Calculated properties

DFT-PBEsol gives spinel cadmium chromite (remark: the highest of several) a longitudinal optical phonon frequency at the Γ point of 632 1/cm.

MS2 predicts that USi3 (Pm-3m) has a lattice parameter a of 3.976 Å. As measured, USi3 (Pm-3m) has a = 4.03 Å (cubic, X-ray diffraction).

PET-MAD, Reuss's bound at 300 K, on a structure that the potential relaxed and DFT didn't predicts that tetragonal zircon BVO has a bulk modulus of 107 GPa. When BiVO4 (C2/c) is measured, the bulk modulus is 150 GPa.

r²SCAN0 predicts that Cs2MgSn3Se8 (P212121) has a theoretical VBM–CBM gap of 3.33 eV. When it is measured, the band gap is 1.92 eV (orthorhombic).

DFT (r2SCAN) gives defect chalcopyrite zinc indium telluride a cohesive energy per atom of 2.70 eV atom⁻¹.

DFT-PBEsol predicts that LiH (Fm-3m) has a cell volume per atom of 7.9 Å3/atom. When LiH (Fm-3m) is measured, the volume is 8.16 Å³/atom (diffraction).

rVV10 gives rock-salt strontia a theoretical VBM–CBM gap of 3.25 eV. As measured, it has a band gap of 5.8 eV.

vdW-DF-cx predicts that SnSr2Se5 (P2_12_12) has a lattice parameter a of 12.082 Å, a lattice parameter b of 16.416 Å and a lattice parameter c of 8.531 Å. In the lab, SnSr2Se5 (P21212) shows a = 12.028, b = 16.541, c = 8.611 Å (293 K, diffraction, on the paper's own axes).

hybrid DFT (HSE06) gives CsLiSO4 (Pnma) a ΔE_f of -1.98 eV atom⁻¹.

r²SCAN+rVV10, corrected for spin-orbit coupling gives Pr2Te4O11 (C2/c) (remark: 4f levels left out) a theoretical VBM–CBM gap of 3.73 eV.

DFT (r2SCAN) gives FeB-type manganese monoboride (Pnma) a cell volume per atom of 8.3 Å3/atom. When MnB (Pnma) is measured, the volume is 8.58 Å³/atom (diffraction).

vdW-DF2 gives α-manganese sesquioxide (Pbca) a ΔE_f of -1.98 eV atom⁻¹. In the lab, it shows a formation enthalpy of -958 kJ/mol (orthorhombic).

DFT (r2SCAN) predicts that rock-salt praseodymium arsenide has a cell volume per atom of 28.2 Å3/atom. Experimentally, it has a volume of 26.96 Å³/atom (diffraction).

DFT-PBEsol predicts that BaGd2ZnO5 (Pnma) has a high-frequency dielectric constant ε_∞ of 4.92.

r²SCAN+rVV10 predicts that L10 platinum manganese has a cohesive energy per atom of 5.55 eV atom⁻¹.

vdW-DF-cx predicts that rock-salt YN (Fm-3m) has a cell volume per atom of 14.4 Å3/atom. In experiments on it, the volume is 14.65 Å³/atom (diffraction).

vdW-DF3-opt2 gives nickel orthovanadate (Cmce) a stiffness matrix element C33 of 225 GPa, a stiffness matrix element C44 of 59.3 GPa and a stiffness matrix element C66 of 63.9 GPa.

vdW-DF-cx predicts that Ba2YInTe5 (Cmc21) has a ΔE_f of -1.34 eV atom⁻¹.

HSEsol predicts that manganese bismuth telluride (R-3m) has a stiffness matrix element C33 of 34.3 GPa, a stiffness matrix element C44 of 19.8 GPa and a stiffness matrix element C66 of 25.6 GPa.

revTPSS gives hcp Re (P63/mmc) an effective isotropic shear modulus μ of 196 GPa, an E_iso of 506 GPa, an orientation-averaged Poisson's ratio of 0.290, a stiffness matrix element C11 of 674 GPa, a stiffness matrix element C12 of 297 GPa and a stiffness matrix element C13 of 232 GPa. Experimentally, it has a shear modulus of 178.6 GPa, a Young's modulus of 480 GPa, a Poisson's ratio of 0.26 (hcp), a C11 of 612.5 GPa (single crystal, 300 K), a C12 of 270 GPa (single crystal, 298 K) and a C13 of 207.8 GPa (hexagonal, single crystal, 298 K).

DFT-PBE gives C14 zirconium dialuminide a lattice parameter a of 5.297 Å and a lattice parameter c of 8.762 Å. Measurements on ZrAl2 (P63/mmc) find a = 5.282, c = 8.748 Å (Zn2Mg type).

DFT (r2SCAN) predicts that Ba3Bi2TeO9 (P-3c1) has a lattice parameter a of 6.211 Å and a lattice parameter c of 14.811 Å. In experiments on Ba3Bi2TeO9 (P-3c1), a = 6.183, c = 14.864 Å (diffraction).

rev-vdW-DF2 predicts that cubic rubidium hexaiodotellurate has a ΔE_f of -0.78 eV atom⁻¹.

hybrid DFT (HSE06) gives wittichenite Cu3BiS3 a theoretical VBM–CBM gap of 1.76 eV. In experiments on it, the band gap is 1.2 eV (indirect, approximate, optical absorption).

SCAN gives V4KO10 (Cmcm) a spin magnetic moment μ_S on the vanadium atom of 0.24 μ_B.

r²SCAN0 gives monoclinic zinc diarsenide a ΔE_f of -0.28 eV atom⁻¹. Experiment gives ZnAs2 (P21/c) a formation enthalpy of -41.8 kJ/mol (single crystal, 298.15 K).

hybrid DFT (HSE06) gives calcite-type ferric borate (R-3c) (after r2SCAN+U structural relaxation) a theoretical VBM–CBM gap of 3.67 eV.

DFT-PBE predicts that sodium chlorate (P2_13) has a ΔE_f of -0.66 eV atom⁻¹. Measurements on NaClO3 (P213) find a formation enthalpy of -365.8 kJ/mol (298 K).

DFT-PBEsol gives chalcopyrite cadmium silicon arsenide (I-42d) a high-frequency dielectric constant ε_∞ of 13.8. As measured, it has an electronic permittivity of 11.6 (in the basal plane).

LAK predicts that Cr3Si (Pm-3n) has an effective isotropic shear modulus μ of 123 GPa, an E_iso of 264 GPa, an orientation-averaged Poisson's ratio of 0.0783, a stiffness matrix element C11 of 273 GPa, a stiffness matrix element C12 of 20.4 GPa and a stiffness matrix element C13 of 20.4 GPa. Experimentally, Cr3Si (Pm-3n) has a shear modulus of 137 GPa, a Young's modulus of 351 GPa, a Poisson's ratio of 0.286, a C11 of 416 GPa and a C12 of 98.7 GPa.

RPBE gives LTB (I4_1cd) (remark: it relaxed far from the starting structure) a ΔE_f of -2.30 eV atom⁻¹. Experimentally, Li2B4O7 (I41cd) has a formation enthalpy of -804 kcal/mol, or -2.68 eV/atom (298 K).

DFT (r2SCAN) gives monoclinic indium tantalate a ΔE_f of -2.63 eV atom⁻¹.